Simulation summary

formula, symmetry, system, theory, remark, result, measured
ordered BaZr0.5Ti0.5O3, Fm-3m, starting from the Fm-3m structure, WC, -, volume 13.6 Å³/atom, -
Si6GeC5, P31m, uniaxially strained by -1.5% along [11-20], PBE0@PBE, -, theoretical smallest direct gap 2.759 eV, -
Zn2PbSn, Pm, (001)-plane biaxial strain: -1%, GGA-PBE, -, volume 22.7 Å³/atom, -
MgPb2S2Se, Immm, -, PET-MAD-S 1.6 (machine-learned potential), without LO-TO splitting, highest zone-center phonon 218 cm-1, -
MgTiO3, P4mm, -, GGA-PBEsol, -, theoretical band gap 2.87 eV, MgTiO3 (R-3): band gap 3.7 eV (298 K)
CsCl-type RuGa, -, -, MACE-MPA-0 (machine-learned potential), -, formation energy -0.30 eV/atom, "formation enthalpy -70.8 kJ/mol (powder, high-temperature direct synthesis calorimetry)"
ZrSSe, -, sheet, GGA-PBE, -, electron affinity 5.11 eV, -
AgO, P42/mmc, "+1.6% biaxial strain in the (001) plane, other dimensions held", PET-OMAD-S (machine-learned potential), -, lowest optical phonon at the zone centre (negative if imaginary) 117.0 cm⁻¹, -